Calculated properties

[GGA-PBEsol] intermetallic Ta₂Zr₅ (I4/mmm): cell volume per atom = 20.9 Å3/atom
[GGA-PBEsol] calcium arsenide (CaAs₃) (C2/m): density of electronic states g(E) within roughly 0.2 eV on either side of the Fermi level = 0.140 states/eV per atom, polycrystalline shear modulus in the Voigt-Reuss-Hill approximation = 26.77 GPa, Hill Young's modulus E_H = 67.41 GPa, Poisson's ratio (Voigt–Reuss–Hill average) = 0.259, v_L (polycrystal) = 4.072 km/s, transverse acoustic velocity v_T in polycrystalline form = 2.322 km/s
[r²SCAN] intermetallic V₅Ni (P2/m): density of electronic states g(E) within roughly 0.4 eV on either side of the Fermi level = 1.200 states/eV per atom, highest zone-center phonon frequency of the computed cell = 305.1 cm^-1
[r²SCAN] Ba2ZrMnO6 (Fm-3m) (remark: not the ground state): largest single-site spin moment (m_max) = 2.638 μB
[GFN1-xTB (tight binding)] InAl₂PAs₂ (P3m1), uniaxially strained by +2% along [0001], zero transverse strain: total energy per atom referenced to zero strain = 3.045 meV/atom, σ_uniaxial (tensile > 0) = 2.121 GPa
[WC] YPd4Ag (F-43m): cell volume per atom = 17.1 Å3/atom
[HSE] Cs₂TeN₂ (R3̄m): a-axis lattice constant = 6.393 angstrom, lattice constant c = 15.79 angstrom, crystallographic density D_x = 3.757 g/cc, average nearest-neighbour interatomic distance = 2.583 angstrom
[HSE06+D3(BJ)] Zr3Se4Te2 (P3m1): formation energy = -1.37 eV per atom
[PBEsol+DMFT] intermetallic TaNbMn (Ima2): theoretical energy gap = 0.00 eV
[r2SCANh] NaCd2InBr6 (R3): cell volume per atom = 30.7 Å3/atom
[r²SCAN] half-Heusler YNiSb: a-axis lattice constant = 6.330 angstrom, crystallographic density D_x = 7.053 g/cc, average nearest-neighbour interatomic distance = 2.741 angstrom, avg. distance from Y to its 4 NNs = 2.741 angstrom [measured: a = 6.312 Å (diffraction)]
[PET-OMat-S (machine-learned potential)] zirconium palladium telluride (ZrPdTe₄) (P3̄m1): cell volume per atom = 28.5 Å3/atom
[r²SCAN] Li₇O₂Cl₃ (I4/mmm): static dielectric constant = 16.6
[GGA-PBEsol] intermetallic MgTiAg₄ (Cmmm): density of electronic states g(E) within roughly 0.4 eV on either side of the Fermi level = 0.479 states/eV per atom
[r²SCAN] Ca2Mg3Pd (R-3m): ħω_p (directional average) = 5.041 eV, Drude plasma frequency for light polarized in the basal plane = 5.054 eV, c-axis Drude plasma frequency = 5.015 eV, orientationally averaged ρλ figure of merit = 14.30 10⁻¹⁶ Ω m², resistivity–mean free path product in the basal plane = 13.93 10⁻¹⁶ Ω m², product of resistivity and electron mean free path along the c direction = 15.10 10⁻¹⁶ Ω m²
[r²SCAN] Ga₃AlAs₃Sb (R3m): cell volume per atom = 24.3 Å3/atom
[HSE] cadmium zinc oxide (Cd₂ZnO₃) (Cc), under 5 GPa pressure: cell volume per atom = 14.1 Å3/atom
[LDA] intermetallic Ni₈Sn (I4/mmm): density of electronic states g(E) within roughly 0.2 eV on either side of the Fermi level = 1.542 states/eV per atom, electron spin polarization in an energy window around E_F = -50.00 %, largest single-site spin moment (m_max) = 0.335 μB
[WC] intermetallic Sc₂ZnAl (P4/mmm), +3% equibiaxial strain in (110): density of electronic states g(E) within roughly 0.2 eV on either side of the Fermi level = 0.692 states/eV per atom, average band velocity magnitude at E_F = 3.350 10⁵ m/s
[PET-OMat-S (machine-learned potential)] Mg3Cd5S5Te3 (P3m1): formation energy = -0.78 eV per atom
[r²SCAN] intermetallic NiSn (P6₃/mmc): density of electronic states g(E) within roughly 0.2 eV on either side of the Fermi level = 0.501 states/eV per atom, average band velocity magnitude at E_F = 7.240 10⁵ m/s
[r²SCAN] alpha-Li₂O, +2.4% uniaxial deformation along [110]: total energy per atom referenced to zero strain = 1.320 meV/atom, σ_uniaxial (tensile > 0) = 3.890 GPa
[r²SCAN] tin cadmium selenide (SnCdSe₂) (Pmmn), keeping the SnZnSe₂ lattice (remark: doubtful): k (589 nm) = 1.879
[HSE] mercury oxide (HgO) (R3m), keeping the CdO lattice: density of electronic states g(E) within roughly 0.2 eV on either side of the Fermi level = 0.046 states/eV per atom